Computed values

L10 NiFe [P4/mmm] by DFT (PBEsol) => volume 10.8 Å³ per atom [measured: volume 11.49 Å³/atom (diffraction)]
(0001)-oriented 4H-germanium surface, 20.0 Å layer with hydrogen surface passivation by DFT (r2SCAN) => electron affinity 4.22 eV
(110)-oriented delta′-dititanium nitride surface [I41/amd], 4.4-Å-thick slab by DFT (PBEsol) => mean distance to the nearest neighbour 1.954 Å, distance between the film's outermost nuclei 2.828 Å, shortest distance between two atoms 1.917 Å
Pb5Sn2S4Se3 [Imm2], P substituting for S (site 3 of 4), 12.5% P by DFT (r2SCAN) => lattice constant a 4.201 Å, lattice constant b 5.995 Å, lattice constant c 30.18 Å, mean distance from the doped site to its 6 nearest neighbours 2.896 Å, change in volume per atom -1.197 %
perovskite barium zirconium sulfide by AM05 (remark: doubtful: it includes the strain energy of another functional's geometry) => formation energy -1.92 eV per atom
LiNbO3 [C2/c] by DFT (r2SCAN) => mean electronic relative permittivity 3.986, long-wavelength refractive index (mean over directions) 1.997 [measured: LiNbO3 (R3c): electronic permittivity 4.5 (single crystal, at 1060 nm, square of refractive index at 1.06 um), refractive index 2.2 (at 1060 nm, 298 K)]
Ba2ZrPbO6 [P4/mmm] by DFT (PBEsol) (remark: doubtful) => hole mass (harmonic mean over directions) 0.689 m_e
GeSb2Se4 [R3m] by DFT (LDA) => formation energy -0.27 eV per atom
Hf6CN3 [Pm], substitutional zirconium on the hafnium site (site 1 of 6), doped with 8.33% zirconium by DFT (PBEsol) => density of states within about 0.4 eV of the Fermi level 0.466 states/eV per atom
(010)-oriented ordered Ta0.5Nb0.5As0.5P0.5 surface [Imm2], 6.8-Å-thick slab by DFT (r2SCAN) (remark: doubtful: it includes the strain energy of another functional's geometry) => surface energy 2.59 J/m²
ScVC2 [R-3m] by DFT (LDA) => density of states within about 0.4 eV of the Fermi level 0.265 states/eV per atom
GaAl5PSb2As3 [Pm] by DFT (PBE) => volume 25.2 Å³ per atom